According to optB86b-vdW+U, FrMnBr2Cl in Cmcm (remark: not the ground state) has a highest spin moment of any atom of 4.585 Bohr magnetons. According to GGA-PBEsol, ScCo2Ag in P4/mmm has a minimum optical phonon frequency ω_min at the Γ point (imaginary modes negative) of 100.6 cm^-1. At the DFT-LDA level, Cd3ZnO4 in P-43m shows a minimum optical phonon frequency ω_min at the Γ point (imaginary modes negative) of 73.23 cm^-1. According to DD-r2SCANH, tetragonal CuCd₂GaSe₄ (copper cadmium gallium selenide) in I4̄ ((110)-plane biaxial strain: -2.4%) has a calculated Eg of 1.26 eV. According to AM05+SOC, tetragonal MnCo₂Pd intermetallic in P4mm has a D(E) averaged from about 0.2 eV below to about 0.2 eV above EF of 0.793 states/eV per atom, a highest spin moment of any atom of 3.378 Bohr magnetons and a largest orbital moment magnitude on any atom of 0.083 Bohr magnetons. At the HSE level, tetragonal HfZr₄Zn₃ intermetallic in P4/mmm shows a calculated Eg of 0.00 eV. At the r²SCAN level, monoclinic Ta₆O (tantalum oxide) in C2/m (at a pressure of 20 GPa) shows a minimum optical phonon frequency ω_min at the Γ point (imaginary modes negative) of 103.8 cm^-1. According to SOGGA, trigonal AgRhS₂ (silver rhodium sulfide) in P3m1 has an electron band mass of 0.30 m₀. According to MGGAC, bismuthinite (Bi2S3) in Pnma (+1.5% biaxial strain in the (100) plane) has a calculated Eg of 1.94 eV. Experimentally, unstrained Bi2S3 (orthorhombic, Pnma) has a band gap of 1.3 eV. At the AM05 level, orthorhombic YAlSi (yttrium aluminum silicide) in Cmcm shows a volume per atom of 21.0 A^3/atom. Experiment gives it a volume of 19.57 Å³/atom (diffraction). At the GGA-PBEsol level, tetragonal NaYS₂ (sodium yttrium sulfide) in I4₁/amd (remark: without LO-TO splitting) shows a maximum zone-center phonon frequency (no LO-TO splitting) of 258 cm^-1. In the lab, NaYS2 (R-3m) shows a highest zone-centre phonon of 279 cm⁻¹ (powder, Raman). At the GGA-PBEsol level, orthorhombic Cd₂PtO₄ (cadmium platinum oxide) in Pbam (in the Ca₂PtO₄ lattice) (remark: without LO-TO splitting) shows a maximum zone-center phonon frequency (no LO-TO splitting) of 584 cm^-1. According to DFT-LDA, rhombohedral CsRbSn₂O₃ (cesium rubidium tin oxide) in R3̄m ((101̄0)-plane biaxial strain: -2.4%) has a calculated smallest direct gap of 0.648 eV. According to GGA-PBEsol, trigonal Y₂LuAuZn₂ intermetallic in P3̄m1 has an incompressibility of 80 GPa. At the GGA-PBEsol level, Na4Sn2Se3STe2 in P1 shows a polycrystalline shear modulus in the Voigt-Reuss-Hill approximation of 4.59 GPa, a VRH Young's modulus of 12.75 GPa, a νH of 0.389, a speed of sound (longitudinal, polycrystalline) of 2.687 km s⁻¹ and a polycrystalline transverse sound velocity of 1.143 km s⁻¹. According to GGA-PBEsol, tetragonal TaAs (tantalum arsenide) in I4₁md (at a pressure of 4 GPa) has an incompressibility of 209 GPa. According to HSE, orthorhombic FeSSe in Pmn2₁ (shear strain of +0.75% between the [010] and [001] directions) has a calculated smallest direct gap of 2.517 eV. At the GGA-PBEsol level, L12 AlPt₃ ((110)-plane biaxial strain: +0.8%) (remark: without LO-TO splitting) shows a maximum zone-center phonon frequency (no LO-TO splitting) of 220 cm^-1. At the OFR2 level, orthorhombic Ru₃Ir intermetallic in Pmm2 shows an E_form of -0.05 eV per atom. At the r²SCAN level, trigonal Co₂Sn₂Ge (cobalt tin germanide) in P3̄m1 shows a D_calc of 8.802 g/cm^3, an average nearest-neighbor distance of 2.567 Å, an a-axis length of 4.161 Å, a c-axis length of 5.385 Å and a mean distance between the tin site and the 11 closest atoms of 2.833 Å. At the HSE level, orthorhombic InAlO₃ (indium aluminum oxide) in Pmn2₁ shows a calculated smallest direct gap of 3.175 eV. According to GGA-PBEsol, rhombohedral HfSnS₂ (hafnium tin sulfide) in R3̄m has a volume per atom of 22.7 A^3/atom. According to AM05, RbAlPH in P63mc has a volume per atom of 21.8 A^3/atom. According to SevenNet-0 (machine-learned potential), stannite-type Cu₂GeTe₄Zn has an E_form of -0.22 eV per atom.